Calculated properties

When WHf4C5 (R-3m, rhombohedral) is calculated with MACE-MPA-0 (machine-learned potential), the bulk modulus B is 312 GPa.
We ran PBE on PbSnGe2 (Pmm2, orthorhombic) and found that its unit-cell parameter a is 4.340 Å, its length of lattice vector b is 4.493 Å, its length of lattice vector c is 6.465 Å, its ρ is 6.205 g/cc, its avg. NN distance r_NN is 2.658 Å and its minimum first-shell distance around Sn is 2.710 Å.
We ran PW91 on Cd3SeTe2 (P3m1) (P3m1 order with 33% unlike pairs) and found that its calculated band-gap energy is 0.31 eV.
When B2 iron monoaluminide (biaxially strained by -0.8% in the (001) plane) is calculated with EAM (force field), the mean atomic volume is 13.4 Å³ per atom. Experimentally, unstrained FeAl (Pm-3m) has a volume of 12.32 Å³/atom (diffraction).
When Sn2AlLiO6 (P4/mmm, tetragonal) is calculated with PBEsol (remark: doubtful), the N(E) within ~0.2 eV of E_F is 0.082 states/eV per atom.
We ran PET-OMat-S (machine-learned potential) on SnGe3Se4 (C2/m) (-1% biaxial strain in the (001) plane) and found that its mean atomic volume is 23.8 Å³ per atom.
When HgPd3 (Pm-3m, cubic) is calculated with PBEsol, the N(E) within ~0.2 eV of E_F is 0.990 states/eV per atom, the average v_F is 3.524 10⁵ m/s, the modulus of rigidity (Hill average) is 40.94 GPa, the Young's modulus E in the Hill approximation is 113.9 GPa, the elastic stiffness constant C11 is 202.4 GPa and the elastic stiffness constant C12 is 161.4 GPa.
We ran GW (G0W0@PBE) on TiO2 (P42/nmc) (on the lattice of HfO2) and found that its calculated band-gap energy is 2.89 eV. Experiment gives unstrained TiO2 (anatase, I41/amd) a band gap of 3.2 eV (bulk).
We ran r2SCAN on ZrLa4Si2O12 (R-3, rhombohedral) (biaxially strained by -2.4% in the (0001) plane) and found that its calculated band-gap energy is 4.30 eV.
When AlB5N6 (P3m1) (+2% uniaxial strain along [1-100]) is calculated with HSE06@PBE, the calculated direct band gap is 6.174 eV.
When FeSeO4 (iron(II) selenate) (Cmcm, orthorhombic) is calculated with r2SCAN (remark: not the ground state), the N(E) within ~0.4 eV of E_F is 0.210 states/eV per atom, the near-E_F spin polarization is 57.07 % and the largest atomic spin magnetic moment is 3.259 μB.
We ran PET-MAD-S 1.6 (machine-learned potential) on GeSn5C2 (R3m, rhombohedral) (remark: without LO-TO splitting) and found that its highest Γ-point phonon frequency is 649 cm⁻¹.